r²SCAN run on ordered In0.5Ga0.5S, two-dimensional crystal, with the lattice vectors of InGaSe2 finished: computed E_g = 1.48 eV
GGA-PBEsol run on rock-salt sodium fluoride, (111) in-plane biaxial strain of +1.5% finished: computed E_g = 6.07 eV; vs experiment: unstrained NaF (NaCl structure, Fm-3m): band gap = 11.6 eV
HSE06@PBE run on tetragonal barium yttrium tantalate (P4/mmm, no. 123), +1% uniaxial deformation along [110] finished: computed E_g = 4.31 eV; vs experiment: unstrained Ba2YTaO6 (Fm-3m): band gap = 4.6 eV (powder, diffuse reflectance)
HSE06@PBE run on monoclinic ordered InTe0.25Se0.375S0.375 (Pm, no. 6) finished: computed E_g = 1.06 eV
PBE+D3(BJ) run on cubic zinc telluride (F-43m, no. 216), +3% uniaxial deformation along [110] finished: computed E_g = 1.18 eV; vs experiment: unstrained ZnTe (cubic, F-43m): band gap = 2.25 eV (300 K)
r²SCAN run on NbVO4 (Cmmm), +2.25% uniaxial strain along [001] finished: computed E_g = 0.00 eV
HSE run on gold monochloride, two-dimensional crystal, in-plane strain: -1%, biaxial finished: computed E_g = 3.40 eV
DFT-LDA run on monoclinic ordered MoSe0.25Te1.75 (Pm, no. 6) finished: computed E_g = 0.61 eV
HSE06@PBE run on Ga7AlP3As5 (Pm), -2% biaxial strain in the (001) plane finished: computed E_g = 1.75 eV
GFN1-xTB (tight binding) run on TiNbS4 (P-6m2) finished: computed E_g = 0.00 eV
DFT-LDA run on rhombohedral Au4InBi intermetallic (R3, no. 146), +3% uniaxial deformation along [0001] finished: computed E_g = 0.00 eV
GGA-PBEsol run on rhombohedral barium titanium hafnium oxide (BaTi2HfO6) (R32, no. 155), at 6 GPa finished: computed E_g = 0.00 eV
DFT-LDA run on trigonal ordered In0.5Al0.5Sb (P3m1, no. 156), with the lattice vectors of GaAlSb2 finished: computed E_g = 0.75 eV
DFT-LDA run on In4Al2P3Sb3 (Cm), +1.5% biaxial strain in the (001) plane finished: computed E_g = 0.00 eV
HSE06@PBE run on monoclinic gallium aluminum arsenide (Ga5AlAs6) (Cm, no. 8) finished: computed E_g = 1.01 eV
DFT-LDA run on trigonal hafnium tungsten zirconium carbide (Hf3W3Zr2C4) (P3m1, no. 156) finished: computed E_g = 0.00 eV
GGA-PBEsol run on cubic triniobium tin (Pm-3n, no. 223), with the lattice vectors of Nb3Ge finished: computed E_g = 0.00 eV; vs experiment: unstrained Nb3Sn (A15, Pm-3n): band gap = 0 eV (a metal, no gap)
HSE06@PBE run on tetragonal CdTeMoO6 (P-421m, no. 113), (001) in-plane biaxial strain of -2.4% (remark: doubtful: the k-points may have missed a band edge, or a crossing of bands) finished: computed E_g = 4.49 eV; vs experiment: unstrained CdTeMoO6 (tetragonal, P-421m): band gap = 3.59 eV
HSE06+D3(BJ) run on tetragonal potassium hydrogen difluoride, -1.5% uniaxial deformation along [110] finished: computed E_g = 9.35 eV
DFT-LDA run on trigonal AlPbGeH (P3m1, no. 156) finished: computed E_g = 0.00 eV
HSE06@PBE run on trigonal ordered Mg0.25Zn0.75O (P3m1, no. 156), under uniaxial strain of -3% in the [0001] direction, other dimensions fixed finished: computed E_g = 3.00 eV; vs experiment: Mg0.25Zn0.75O (alloy, P63mc): band gap = 3.83 eV (film, optical absorption)
GW (G₀W₀@PBE) run on orthorhombic ordered Hf0.5Zr0.5O2 (Cmmm, no. 65), sheared by +6.75% between the [100] and [010] axes finished: computed E_g = 5.13 eV
r²SCAN run on tetragonal lutetium yttrium aluminum oxide (LuYAl2O6) (P4/mmm, no. 123) finished: computed E_g = 3.50 eV
HSE06@PBE run on monoclinic ordered LiGa0.5Al0.5O2 (C2/m, no. 12), under biaxial strain of +3% in the (001) plane, other dimensions fixed finished: computed E_g = 5.87 eV